Computed values

Task: estimate the r2SCAN result for 2H-molybdenum(IV) selenide.
Answer: volume per atom 22 A^3/atom

Q: What does SCAN give for VNa3B6O13 (P212121)?
A: The volume per atom is 10 A^3/atom.
When VNa3B6O13 (P212121) is measured, the volume is 10.77 Å³/atom (273 K, diffraction).

Task: estimate the OFR2 result for orthorhombic cobalt monophosphide.
Answer: volume per atom 11 A^3/atom
When CoP (Pnma) is measured, the volume is 11.66 Å³/atom (diffraction).

Q: What does BLYP give for TaPbSe2 (P-6m2)?
A: The volume per atom is 27 A^3/atom.
Measurements on TaPbSe2 (P-6m2) find a volume of 23.96 Å³/atom (diffraction).

Q: What does revPBE give for KV4O10 (Cmcm) (remark: it relaxed far from the starting structure)?
A: The volume per atom is 17 A^3/atom.
As measured, KV4O10 (Cmcm) has a volume of 13.26 Å³/atom (diffraction).

Q: What does PBEsol give for KFeO2 (potassium monoferrite) (Pbca)?
A: The volume per atom is 15 A^3/atom.
Experimentally, it has a volume of 15.55 Å³/atom (diffraction).

Task: estimate the HSEsol result for TaCl3 (C2/m).
Answer: volume per atom 25 A^3/atom
When TaCl3 (Fd-3m) is measured, the volume is 41.17 Å³/atom (diffraction).

Q: What does MS2 give for Co2B (dicobalt boride) (I4/mcm)?
A: The volume per atom is 9 A^3/atom.
Experimentally, it has a volume of 8.85 Å³/atom (diffraction).

Q: What does vdW-DF2 give for PrRu4P12 (Im-3)?
A: The volume per atom is 17 A^3/atom.

Q: What does RPBE give for smithsonite (zinc(II) carbonate)?
A: The volume per atom is 10 A^3/atom.
In the lab, ZnCO3 (R-3c) shows a volume of 9.39 Å³/atom (diffraction).

Q: What does rVV10 give for B31 rhodium monogermanide?
A: The volume per atom is 16 A^3/atom.
In the lab, it shows a volume of 15.01 Å³/atom (diffraction).

Task: estimate the rev-vdW-DF2 result for InI (indium monoiodide) (Cmcm).
Answer: volume per atom 37 A^3/atom
Experiment gives it a volume of 37.35 Å³/atom (diffraction).